Calculations on RuFe₂Pd [P4/mmm] with MACE-MPA-0 (machine-learned potential) yield a volume of 13.7 Å³/atom.
Calculations on Al₅AsSb₄ [P4/mmm] with DFT (LDA) yield a volume of 20.4 Å³/atom.
With WC, we obtain for Sr₃ZrTi₂O₉ [P3̄m1] a volume of 12.6 Å³/atom.
With PET-OMAD-S (machine-learned potential), we obtain for LaSO [Cmce] (-2.25% biaxial strain parallel to (001)) a volume of 18.8 Å³/atom. In experiments on unstrained LaSO (Cmce), the volume is 19.43 Å³/atom (diffraction).